| Compound | Symmetry | System | Theory | Remark | Result | experiment |
|---|---|---|---|---|---|---|
| hedenbergite (CaFeSi2O6) | - | - | r²SCAN | - | K0 118 GPa | bulk modulus = 120.4 GPa (Brillouin scattering) |
| chalcopyrite CdGeAs2 | I-42d | - | RPBE | - | vL 3.99 km s⁻¹; transverse sound velocity 2.25 km s⁻¹; θD 246 K | longitudinal speed of sound = 3.78 km/s, Debye temperature = 253 K (single crystal) |
| VMoO5 (vanadyl molybdate) | #85 | - | rVV10 | - | length of lattice vector a 6.644 Å; unit-cell edge length c 4.282 Å | a = 6.608, c = 4.265 Å (diffraction) |
| YAuGe | #186 | - | vdW-DF2 | - | volume 23.3 Å3/atom | volume = 20.52 Å³/atom (diffraction) |
| inverse spinel magnesium ferrite | #74 | - | HSE | of the electrons alone, at long wavelengths | real part of the refractive index 2.16; birefringence 0.0646 | MgFe2O4 (spinel, Fd-3m): refractive index = 2.38 (at 589 nm) |
| Cu3SbSe4 | #121 | - | HSE06+D3 | - | single-crystal elastic constant C33 92.7 GPa; single-crystal elastic constant C44 37.9 GPa; single-crystal elastic constant C66 39.1 GPa | - |
| CaTa4O11 | P6322 | - | optB86b-vdW | - | volume 13.0 Å3/atom | volume = 12.84 Å³/atom (diffraction) |
| LiClO4 | Pnma | - | B3LYP | - | length of lattice vector a 8.726 Å; length of lattice vector b 7.001 Å; unit-cell edge length c 4.917 Å | a = 8.657, b = 6.913, c = 4.832 Å (diffraction, on the paper's own axes) |
| Ag2GeS3 | #36 | - | PBE+D3 | - | volume 21.9 Å3/atom | volume = 22.06 Å³/atom (diffraction) |
| rutile magnesium fluoride | - | structure from r2SCAN relaxation | GGA-PBEsol | on the structure from r²SCAN | high-frequency relative permittivity 2.04 | electronic permittivity = 1.9 (rutile) |
| BaTi5O11 (barium pentatitanate) | #14 | - | GGA-PBEsol | - | volume 11.7 Å3/atom | volume = 11.77 Å³/atom (diffraction) |
| C14 ScMn2 | - | - | r2SCAN+D3 | - | formation enthalpy -0.14 eV per atom | - |
| Cu3Mg(OH)6Cl2 | #164 | - | r2SCAN0 | - | formation enthalpy -1.32 eV per atom | - |
| SrGa2S4 (strontium thiogallate) | #70 | structure from r2SCAN relaxation | DD-r2SCANH with spin-orbit coupling | - | theoretical min. direct gap 4.62 eV | - |
| monoclinic silver telluride | - | - | revPBE+D3 | - | theoretical band gap 0.00 eV | band gap = 0.03 eV (p-type sample, from transport analysis assuming acoustic phonon scattering (r = 0)) |
| hexagonal titanium diboride | - | - | PET-MAD (a learned potential that was trained on r2SCAN), at its own relaxed structure and not DFT's | - | formation enthalpy -1.12 eV per atom | formation enthalpy = -323.6 kJ/mol (298 K, oxygen bomb calorimetry) |